DFT results

[optB88-vdW] thallium bismuth sulfide in R-3m, No. 166: theoretical energy gap = 0.47 eV [observed: band gap = 0.4 eV]
[revPBE] MoSiC2 in P-4m2: theoretical energy gap = 0.00 eV
[DFT (r2SCAN)] copper(II) sulfide in P63/mmc, No. 194: theoretical energy gap = 0.00 eV
[DFT (PBEsol)] Ag2AlCu in P3m1, No. 156: theoretical energy gap = 0.00 eV
[LDA+SOC] AlMoTaTi in P4mm, No. 99: theoretical energy gap = 0.00 eV
[GW (G0W0 from PBEsol)] cadmium cyanamide in R-3m, No. 166: theoretical energy gap = 3.68 eV
[MS2] NaCl-type yttrium antimonide, lattice fixed to that of LaSb: theoretical energy gap = 0.00 eV
[DFT (LDA)] zinc-blende ZnO, ε_[001] = +1%, uniaxial: theoretical energy gap = 0.68 eV [observed: unstrained ZnO (zinc blende, F-43m): band gap = 3.27 eV]
[DFT (PBEsol)] AsFeNb in F-43m, No. 216: theoretical energy gap = 0.56 eV
[LAK] rock-salt lead sulfide: theoretical energy gap = 1.23 eV [observed: band gap = 0.42 eV (NaCl type)]
[GW (G0W0 from PBE)] AlAs4Ga2In in P-4m2, No. 115, lattice fixed to that of InGa2AlP4: theoretical energy gap = 1.51 eV
[HSE06@PBE] AlInN2 in R3m, No. 160, +1.6% equibiaxial strain in (0001): theoretical energy gap = 1.90 eV [observed: Al0.5In0.5N (alloy, wurtzite, P63mc): optical gap = 2.56 eV (film, sputtered on sapphire, degenerate n-type 10^20-10^21 cm-3, Burstein-Moss shifted)]
[PBEsol0] rock-salt lead telluride in Fm-3m, No. 225, +0.5% equibiaxial strain in (001): theoretical energy gap = 1.54 eV [observed: unstrained PbTe (Fm-3m): band gap = 0.31 eV (direct)]
[HSE06@PBE] rutile germanium dioxide, +0.75% equibiaxial strain in (001): theoretical energy gap = 3.33 eV [observed: unstrained GeO2 (rutile, P42/mnm): band gap = 4.6 eV]
[GW (G0W0 from PBE)] 3C-silicon carbide, +4.5% equibiaxial strain in (110): theoretical energy gap = 1.84 eV [observed: unstrained SiC (3C, F-43m): band gap = 2.2 eV (298 K)]
[DFT (PBE)] beta-cristobalite silica in I-42d, No. 122, +3% (001) biaxial strain, out-of-plane dimension fixed: theoretical energy gap = 5.68 eV [observed: unstrained SiO2 (phase not stated): band gap = 9.0 eV (300 K)]
[GW (G0W0 from PBE)] YAlN2 in P3m1: theoretical energy gap = 2.69 eV
[DFT (PBE)] Co2RhAl3 in P-3m1: theoretical energy gap = 0.00 eV
[WC] KLiS in P4/nmm, No. 129: theoretical energy gap = 3.20 eV
[GW (G0W0 from PBE)] B3 aluminum phosphide, +2% (001) biaxial strain, out-of-plane dimension fixed: theoretical energy gap = 2.26 eV [observed: unstrained AlP (zinc blende, F-43m): band gap = 2.43 eV (298 K)]
[DFT (r2SCAN)] bcc lithium, -1.6% equibiaxial strain in (001): theoretical energy gap = 0.00 eV [observed: unstrained Li (bcc, Im-3m): band gap = 0 eV (a metal, no gap)]
[hybrid DFT (HSE06)] KNaTe in P4/nmm, No. 129: theoretical energy gap = 2.86 eV
[HSE06@PBE] Ga2AlN3 in I-4m2: theoretical energy gap = 3.76 eV [observed: Ga2AlN3 (alloy, P63mc): band gap = 4.09 eV (film, photoluminescence peak)]
[GW (G0W0 from PBE)] rock-salt sodium bromide in Fm-3m, No. 225: theoretical energy gap = 6.83 eV [observed: band gap = 7.5 eV (NaCl structure, approximate value)]
[DFT (r2SCAN)] MgPd3 in Pm-3m, No. 221, lattice fixed to that of LaPd3: theoretical energy gap = 0.00 eV
[DFT (LDA)] CaZn2Sb2 in P-3m1: theoretical energy gap = 0.00 eV [observed: band gap = 0.26 eV (polycrystal, thermal gap from the Seebeck maximum)]
[DFT (LDA)] Ag2AlTi in P4mm, No. 99, lattice fixed to that of TiCu2Al: theoretical energy gap = 0.00 eV
[HSE06@PBE] GaN2Y in P3m1, No. 156: theoretical energy gap = 1.99 eV
[DFT (LDA)] CrPb2 in P6222: theoretical energy gap = 0.00 eV
[DFT (PBEsol)] alpha-Sn in Fd-3m: theoretical energy gap = 0.00 eV [observed: band gap = 0.0 eV (α (gray tin), zero-gap)]
[DFT (PBE)] layered lithium cobalt oxide in R-3m, No. 166, pressure: 10 GPa: theoretical energy gap = 1.11 eV
[GW (G0W0 from PBE)] CuAu-ordered AlGaN2 in P-4m2, No. 115, +1% (001) biaxial strain, out-of-plane dimension fixed: theoretical energy gap = 4.13 eV